| Compound | Symmetry | Method | V/N [Å³/atom] | experiment |
|---|---|---|---|---|
| NbCBr | No. 59 | r2SCAN+D4 | 20.6 | - |
| KCu3S2 | No. 12 | DFT (r2SCAN) | 17.8 | volume = 18.23 Å³/atom (diffraction) |
| AgF | Cmcm | DFT (r2SCAN) | 14.1 | AgF (Fm-3m): volume = 14.89 Å³/atom (diffraction) |
| CeRuN2H | No. 123 | DFT (r2SCAN) | 10.9 | - |
| Ho(IO3)3 | No. 14 | r2SCAN+D4 | 17.1 | - |
| Pt5CdSb | No. 123 | DFT (r2SCAN) | 17.4 | - |
| NH4InBr2 | No. 111 | r2SCAN+rVV10 | 15.6 | - |
| Li2Sb | Cmcm | r2SCAN+rVV10 | 20.3 | Li2Sb (P-62c): volume = 19.83 Å³/atom (diffraction) |